[GGA-PBEsol] Co [Fm-3m]: density of electronic states g(E) within roughly 0.2 eV on either side of the Fermi level = 1.133 states/eV per atom, Fermi velocity averaged over the Fermi surface = 3.776 10⁵ m/s, DOS spin polarization near E_F = -73.11 %, modulus of rigidity (Hill average) = 120.8 GPa, isotropic Young's modulus in the Voigt–Reuss–Hill (VRH) scheme = 312.1 GPa, C11 = 346.0 GPa [experiment: Young's modulus 199.7 GPa (β (fcc), 298 K), C11 225 GPa (298 K); Co (P63/mmc): shear modulus 80 GPa (298 K)]
[AM05] Mn3Ge [P6_3/mmc]: density of electronic states g(E) within roughly 0.2 eV on either side of the Fermi level = 1.371 states/eV per atom, DOS spin polarization near E_F = 54.35 %, largest local magnetic moment (spin contribution) = 1.356 Bohr magnetons [experiment: ordered moment 2.2 μB (for Mn, give or take 0.1, at 10 K, by polarised neutron diffraction, on a single crystal)]
[r2SCAN meta-GGA] NbTi5C2N2 [C2], -1% biaxial strain in the (001) plane: density of electronic states g(E) within roughly 0.2 eV on either side of the Fermi level = 0.571 states/eV per atom, strain energy per atom = 3.640 meV/atom, half-trace of the in-plane stress tensor (compression negative) = -4.880 GPa
[GGA-PBE] Hf2ZrNbN4 [P2/m], +1.2% biaxial strain in the (001) plane: density of electronic states g(E) within roughly 0.2 eV on either side of the Fermi level = 0.377 states/eV per atom, strain energy per atom = 4.582 meV/atom, half-trace of the in-plane stress tensor (compression negative) = 5.208 GPa
[GGA-PBE] HfTi2MoSi4 [Pmm2]: density of electronic states g(E) within roughly 0.2 eV on either side of the Fermi level = 0.572 states/eV per atom
[GGA-PBEsol] GaBAs2 [P3m1] (remark: doubtful): density of electronic states g(E) within roughly 0.2 eV on either side of the Fermi level = 0.049 states/eV per atom
[r2SCAN meta-GGA] ZrNiSi2 [Pmn2_1]: density of electronic states g(E) within roughly 0.2 eV on either side of the Fermi level = 0.256 states/eV per atom
[revPBE] NaTiNI [R3m]: density of electronic states g(E) within roughly 0.2 eV on either side of the Fermi level = 0.335 states/eV per atom, Fermi velocity averaged over the Fermi surface = 1.791 10⁵ m/s, DOS spin polarization near E_F = 93.36 %, largest local magnetic moment (spin contribution) = 0.931 Bohr magnetons
[GGA-PBE] SiC [P-6m2]: density of electronic states g(E) within roughly 0.2 eV on either side of the Fermi level = 0.285 states/eV per atom, Fermi velocity averaged over the Fermi surface = 10.76 10⁵ m/s, total energy with respect to the R3m structure = 1305 meV/atom
[DFT-LDA] NbO2 [I4_1/amd], -1.5% biaxial strain in the (110) plane, other dimensions held: density of electronic states g(E) within roughly 0.2 eV on either side of the Fermi level = 0.219 states/eV per atom, strain energy per atom = 7.128 meV/atom, half-trace of the in-plane stress tensor (compression negative) = -7.028 GPa
[vdW-DF-cx] IrMnCoSi [F-43m] (remark: doubtful): density of electronic states g(E) within roughly 0.2 eV on either side of the Fermi level = 0.259 states/eV per atom, DOS spin polarization near E_F = 92.60 %
[DFT-LDA] KSbCuO3 [Imm2]: density of electronic states g(E) within roughly 0.2 eV on either side of the Fermi level = 0.196 states/eV per atom